At the PET-OMat-S (machine-learned potential) level, Fe$_2$YSi$_2$ in #139 (+2% biaxial strain parallel to (001)) shows a strain energy per atom of 8.520 meV per atom and a mean in-plane normal stress in the tension-positive convention of 4.597 GPa.
According to PBE, wurtzite InP in P63mc (+1.6% uniaxial strain along [1-100], other dimensions held) has a strain energy per atom of 2.184 meV per atom and a tension-positive uniaxial stress of 1.617 GPa.
At the r2SCAN level, Ta$_2$HfC$_3$ in #71 shows a volume per atom of 11.5 Å^3/atom.
At the PET-OMat-S (machine-learned potential) level, IrCoCuAl in F-43m shows a volume per atom of 12.7 Å^3/atom.
According to PET-MAD-S 1.6+D3(BJ) (machine-learned potential), marcasite-type ruthenium diantimonide has a G$_H$ of 85.16 GPa, a Young's modulus (Voigt–Reuss–Hill average) of 206.8 GPa, a Poisson's ratio ν$_H$ in the Hill approximation of 0.214, a v$_L$ (polycrystal) of 5.098 km/s, a polycrystalline transverse sound velocity of 3.076 km/s and a Debye temperature from elastic wave velocities of 365.9 K. Experiment gives it a Debye temperature of 359 K (single crystal, calorimetric, specific heat).
At the PET-OMAD-S+D3(BJ) (machine-learned potential) level, ordered AlTe$_{0.5}$Se$_{0.5}$ in #160 shows a heat of formation of -0.38 eV/atom.
At the PBEsol level, Hg$_2$CdTe$_3$ in #44 (-1% biaxial strain parallel to (010)) shows a volume per atom of 34.1 Å^3/atom.
According to MACE-MPA-0 (machine-learned potential), Al$_3$Ni$_3$Zr$_2$Y in #44 (+2.4% biaxial strain parallel to (001)) has a strain energy per atom of 10.22 meV per atom and a mean in-plane normal stress in the tension-positive convention of 3.893 GPa.
At the HSEsol level, HfSnO4 in P-4m2 shows a calculated minimum vertical band gap of 3.300 eV.
According to LDA, alpha-titanium (-0.8% biaxial strain parallel to (10$\bar{1}$0)) has a mean density of states in a window of roughly ±0.2 eV centred on E$_F$ of 1.058 states/eV per atom, a mean Fermi velocity ⟨v$_F$⟩ of 2.577 10⁵ m/s, a strain energy per atom of 1.890 meV per atom and a mean in-plane normal stress in the tension-positive convention of -1.531 GPa.
At the WC level, La2TiBiO6 in P4/mmm shows a volume per atom of 14.7 Å^3/atom.
At the r2SCAN level, HfLaNO$_2$ in #51 (at a pressure of 6 GPa) shows a longest O–neighbour distance in the first coordination sphere of 2.121 Å and a relative change in volume ΔV/V$_0$ of -2.966 %.
According to AM05, HfZr6TiN8 in P2/m (+3% uniaxial strain along [010]) has a calculated band gap of 0.00 eV.
According to HSE06@PBE, ordered Al$_{1.5}$In$_{0.5}$O$_3$ in #146 has a calculated band gap of 5.17 eV.
According to r2SCAN, ZnAgCu$_2$ in #225 (remark: without LO-TO splitting) has a top zone-centre optical mode of 200 cm⁻¹.
According to mBJ, SnPbBa$_2$O$_6$ in #225 (remark: doubtful) has a directionally averaged hole effective mass (harmonic mean) of 1.395 m_0.